Q: What does HSE06+D3 give for Cs2S3 (Cmc21)?
A: The calculated band gap is 2.46 eV.

Task: estimate the DFT-r2SCAN result for a (10$\bar{1}$4)-oriented surface of PrBa$_2$SbO$_6$ (R$\bar{3}$, rhombohedral).
Answer: surface energy 1.10 J/m2

Q: What does DFT-r2SCAN give for VAlB4 (Immm)?
A: The shear modulus is 189 GPa and the Young's modulus is 441 GPa.

Q: What does DFT-r2SCAN give for a (1 3 1)-oriented surface of Ti$_6$C$_3$O$_2$ (C2/m, monoclinic)?
A: The surface energy is 1.79 J/m2.

Q: What does DFT-HSE06 give for Ti$_2$AlO$_5$ (Cmcm, orthorhombic)?
A: The largest atomic moment is 0.62 μB, the magnetisation is 0.00 T and the lead of parallel spins over the best other order is -4 meV per magnetic atom.

Q: What does DFT-r2SCAN give for Ni$_5$Ho$_2$B$_4$ (C2/m, monoclinic)?
A: The bulk modulus is 171 GPa.

Task: estimate the r²SCAN's bands fitted to HSE06's (with spin-orbit coupling) result for Ba3AlP3 (Cmce) (temperature: 600, bands: hse06, carriers: holes, doping: 19).
Answer: band gap of the bands used, in HSE06 with spin-orbit coupling 1.34 eV

Q: What does DFT-r2SCAN give for Zn$_2$Ca$_2$Sr (Cmmm, orthorhombic)?
A: The density is 3.12 g/cm³, the energy above competing phases is 11 meV/atom, the cohesive energy is 1.97 eV/atom and the states at Fermi level is 0.78 per eV per atom.

Task: estimate the DFT-r2SCAN result for a (0 1 0)-oriented surface of MnTlCl$_3$ (Pnma, orthorhombic).
Answer: surface energy 0.23 J/m2

Q: What does DFT-PBEsol give for a (1 1 2)-oriented surface of Mo$_7$Zr (P4/mmm, tetragonal)?
A: The surface energy is 2.90 J/m2.

Q: What does DFT-HSE06 give for Sr$_4$Ba$_3$O$_7$ (Immm, orthorhombic) (remark: without LO-TO splitting)?
A: The top optical phonon is 445 cm-1.

Task: estimate the DFT-r2SCAN result for Sn$_2$CuY (Cmcm, orthorhombic).
Answer: net moment 0.00 μB/atom

Q: What does BSE on r²SCAN give for Bi$_2$SiO$_5$ (Cmc2$_1$, orthorhombic)?
A: The linear dichroism of the O K edge is 2.11 Mb and the depth of the O K edge's first peak under the conduction band by the Bethe-Salpeter equation is -0.4 eV.

Task: estimate the DFT-HSE06 result for Be$_2$MgAs$_2$ (P$\bar{3}$m1, trigonal).
Answer: calculated least direct gap 3.16 eV

Q: What does DFT-HSE06 give for AgCu2TaS4 (P-42m)?
A: The calculated least direct gap is 3.36 eV and the calculated band gap with spin-orbit coupling is 2.75 eV.

Task: estimate the AMSET without the carriers' screening of phonons (r²SCAN's bands fitted to HSE06's, with spin-orbit coupling) result for PbGeO3 (R-3).
Answer: share of polar phonons in the pure crystal's scattering of holes at 900 K 98 %, ratio of the best axis's peak power factor with holes at 900 K by AMSET to the worst axis's at that doping 1.5, peak power factor with holes at 900 K by AMSET along the best axis 7.3 μW/(cm K²), conductivity with 10¹⁹ holes per cm³ at 900 K by AMSET 6 S/cm and mobility with 10¹⁹ holes per cm³ at 900 K by AMSET 4 cm²/(V s)

Q: What does DFT-r2SCAN give for Sc$_2$ZnO$_2$ (I4/mmm, tetragonal)?
A: The net moment is 0.00 μB/atom.

Q: What does DFT-r2SCAN give for a (11$\bar{2}$0)-oriented surface of Al$_3$O$_7$P (R3m, rhombohedral)?
A: The surface energy is 2.38 J/m2.

Q: What does r²SCAN+rVV10 give for InZnAgTe$_3$ (Cc, monoclinic) (temperature: 300)?
A: The lattice thermal conductivity in its best direction at 300 K by the Boltzmann equation in r2SCAN is 2.34 W/(m K), the mean lattice thermal conductivity with one isotope of each element at 300 K by the Boltzmann equation in r2SCAN is 2.15 W/(m K), the share of the heat-carrying phonons' scattering that is by four-phonon collisions at 300 K by the Boltzmann equation in r2SCAN is 24.0 %, the free path beyond which half of the heat is carried at 300 K by the Boltzmann equation in r2SCAN is 109.9 nm, the lattice thermal conductivity along a at 300 K by the Boltzmann equation in r2SCAN is 2.30 W/(m K) and the lattice thermal conductivity along b at 300 K by the Boltzmann equation in r2SCAN is 2.04 W/(m K).

Task: estimate the DFT-r2SCAN result for LaRhSe3 (Pnma).
Answer: shear modulus 40 GPa and Young's modulus 103 GPa

Task: estimate the DFT-r2SCAN result for a (2 0 $\bar{1}$)-oriented surface of TiGa$_4$O$_8$ (C2/m, monoclinic).
Answer: ionization energy 8.17 eV

Task: estimate the linear response in r²SCAN result for PdSbTe (P213).
Answer: electron-phonon coupling λ in r2SCAN 0.34

Task: estimate the DFT-HSE06 result for Ba3ZnTa2O9 (P-3m1).
Answer: calculated band gap 5.00 eV

Q: What does DFT-r2SCAN give for a (1 1 1)-oriented surface of Cu$_2$Ba$_2$O$_3$ (C2/m, monoclinic)?
A: The ionization energy is 3.48 eV.

Task: estimate the DFT-r2SCAN result for chalcopyrite GaCuS$_2$ (I$\bar{4}$2d, tetragonal).
Answer: hydrostatic piezoelectric coefficient 0.0 pC/N, largest piezoelectric shear coefficient 1.6 pC/N, largest coupling of a shear thickness vibration 0.1 % and sensing figure of a clamped film 1.0 GV/m

Q: What does DFT-r2SCAN give for Ru$_3$NbC (Pm$\bar{3}$m, cubic)?
A: The energy of formation is -0.05 eV/atom.

Task: estimate the DFT-r2SCAN result for a (1 1 0)-oriented surface of OsCs$_2$O$_5$ (Fmm2, orthorhombic) (remark: perhaps lowered by a distortion).
Answer: surface energy 0.16 J/m2

Experiment gives Rh2CoO4 (Fd-3m) an ordered moment of 3.11 μB (for Co, at 4 K, by neutron diffraction, on a powder).
Q: What does r²SCAN+U give for Rh$_2$CoO$_4$ (Fd$\bar{3}$m, cubic)?
A: The largest atomic moment is 2.48 μB, the magnetisation is 0.00 T and the lead of parallel spins over the best other order is -6 meV per magnetic atom.

Q: What does r²SCAN+rVV10 give for GaSc$_2$P (Cmcm, orthorhombic)?
A: The volume is 19.3 Å³/atom.

Task: estimate the DFT-r2SCAN result for In2CS (I-42d).
Answer: lattice thermal conductivity in its best direction at 300 K by the Boltzmann equation in r2SCAN 16.65 W/(m K)

Q: What does r²SCAN, intrinsic part, bands filled at 300 K give for NbSn (P63/mmc)?
A: The spin Hall conductivity in r2SCAN is -265 ħ/e S/cm and the spin Hall conductivity in r2SCAN with the spin along its own flow is 2 ħ/e S/cm.

Q: What does r²SCAN+U give for CrBF$_5$ (C2/c, monoclinic)?
A: The volume is 13.7 Å³/atom.